Calculated properties

r²SCAN run on tetragonal Cs5AuO2Te [P4/mmm, tetragonal] finished: length of lattice vector a = 6.001 Å, c lattice constant = 9.820 Å, ρ = 4.795 g/cc, average nearest-neighbor distance = 2.775 Å, average distance between Au and its 2 nearest neighbours = 2.010 Å
r²SCAN run on PoSe3 [Im-3m] finished: length of lattice vector a = 5.917 Å
r²SCAN run on Mg4Pt2PdAu [R-3m], Ag substituting for Pt, 1 in 8 finished: length of lattice vector a = 4.504 Å, c lattice constant = 22.07 Å, average distance from the dopant site to its 8 nearest neighbors = 2.818 Å, volume change per atom = 0.889 %
r²SCAN run on HfTaS2Se2, two-dimensional structure finished: length of lattice vector a = 3.557 Å, unit-cell edge length b = 6.201 Å, thickness between the outermost atoms = 3.088 Å
rVV10 run on TiMn2S6 [P-3m1] finished: length of lattice vector a = 3.406 Å, c lattice constant = 16.63 Å
GGA-PBEsol run on cubic cesium hexabromouranate(IV) [Fm-3m, cubic] finished: length of lattice vector a = 11.00 Å, ρ = 4.903 g/cc, average nearest-neighbor distance = 3.003 Å, avg. NN distance (Br) = 2.750 Å [measured: a = 11.07 Å (X-ray powder diffraction)]
r²SCAN run on AgSbS [Pnma] finished: length of lattice vector a = 12.45 Å, unit-cell edge length b = 4.237 Å, c lattice constant = 6.178 Å
HSE run on monoclinic Ga6Al9As2P10Sb3 [C2, monoclinic], close pair finished: length of lattice vector a = 5.633 Å, unit-cell edge length b = 28.16 Å, c lattice constant = 8.907 Å, shortest As···As pair distance d_min = 3.921 Å
r²SCAN run on tetragonal Mg3HfAu4 [P4/mmm, tetragonal] finished: length of lattice vector a = 3.257 Å, c lattice constant = 13.57 Å, ρ = 11.99 g/cc, average nearest-neighbor distance = 2.850 Å, shortest interatomic contact = 2.823 Å
r²SCAN run on rhombohedral LaBiAl2O6 [R3, rhombohedral], substitutional tin on the bismuth site (Sn_Bi), 1 in 4 finished: length of lattice vector a = 5.364 Å, c lattice constant = 13.16 Å, average distance from the dopant site to its 6 nearest neighbors = 2.311 Å, volume change per atom = -0.216 %
r²SCAN run on hexagonal Zr5Ge4 [P63/mcm, hexagonal], substitutional scandium on the zirconium site (Sc_Zr) (8-fold site), 1 in 20 finished: length of lattice vector a = 8.326 Å, c lattice constant = 5.722 Å, average distance from the dopant site to its 8 nearest neighbors = 2.917 Å, volume change per atom = 0.056 %
r²SCAN run on monoclinic Pd7ZnAs2Te2 [C2/m, monoclinic] finished: length of lattice vector a = 5.566 Å, unit-cell edge length b = 5.569 Å, c lattice constant = 14.84 Å
r²SCAN+D3(BJ) run on trigonal TiPt4Se8Te2 [P3m1, trigonal] finished: length of lattice vector a = 3.763 Å, c lattice constant = 27.27 Å
r²SCAN run on orthorhombic Sr2Fe3O3Se2 [Pbam, orthorhombic], substitutional arsenic on the selenium site (As_Se), 1 in 8 finished: length of lattice vector a = 7.541 Å, unit-cell edge length b = 10.30 Å, c lattice constant = 4.070 Å, average distance from the dopant site to its 4 nearest neighbors = 2.619 Å, volume change per atom = 0.076 %
GGA-PBEsol run on EuAl3B4O12 [R32], F substituting for O (site 2 of 3), 1 in 24 finished: length of lattice vector a = 9.385 Å, c lattice constant = 7.306 Å, d_avg (doped site to nearest atom) = 1.486 Å, volume change per atom = 1.377 %
r²SCAN run on monoclinic CdHgZn2Se4 [Pm, monoclinic], substitutional silver on the mercury site (Ag_Hg), 1 in 4 finished: length of lattice vector a = 6.933 Å, unit-cell edge length b = 4.119 Å, c lattice constant = 7.165 Å, average distance from the dopant site to its 4 nearest neighbors = 2.593 Å, volume change per atom = -0.970 %
r²SCAN run on cubic Pd6Cu2B [Fm-3m, cubic] finished: length of lattice vector a = 7.917 Å
r²SCAN run on Heusler MnFe2Si, substitutional lead on the silicon site (Pb_Si), 1 in 8 (remark: doubtful: the run may have ended in a false, metastable or unconverged electronic or spin state) finished: length of lattice vector a = 5.698 Å, average distance from the dopant site to its 8 nearest neighbors = 2.628 Å, volume change per atom = 8.365 %
r²SCAN run on tetragonal Co2HfSi2 [I4/mmm, tetragonal], substitutional niobium on the silicon site (Nb_Si), 1 in 10 finished: length of lattice vector a = 3.730 Å, c lattice constant = 9.698 Å, average distance from the dopant site to its 5 nearest neighbors = 2.331 Å, volume change per atom = 3.245 %
r²SCAN run on monoclinic BaMnGa2Ge [P2/m, monoclinic] finished: length of lattice vector a = 4.636 Å, unit-cell edge length b = 4.739 Å, c lattice constant = 4.737 Å
r²SCAN run on L12 TiRh3, substitutional scandium on the titanium site (Sc_Ti), 1 in 8 finished: length of lattice vector a = 3.830 Å, average distance from the dopant site to its 12 nearest neighbors = 2.749 Å, volume change per atom = 0.768 %
r²SCAN run on tetragonal AgHg2InTe4 [I-42m, tetragonal], substitutional iodine on the tellurium site (I_Te), 1 in 16 finished: length of lattice vector a = 6.618 Å, c lattice constant = 12.97 Å, average distance from the dopant site to its 4 nearest neighbors = 3.149 Å, volume change per atom = 1.812 %
r²SCAN run on trigonal Pd6Ge2Sb [P31m, trigonal] finished: length of lattice vector a = 7.051 Å, c lattice constant = 3.322 Å
r²SCAN run on Ba3Ta2TiO9 [P-3m1] finished: length of lattice vector a = 5.757 Å, c lattice constant = 7.055 Å, ρ = 7.920 g/cc, average nearest-neighbor distance = 2.188 Å, average distance between Ta and its 6 nearest neighbours = 2.030 Å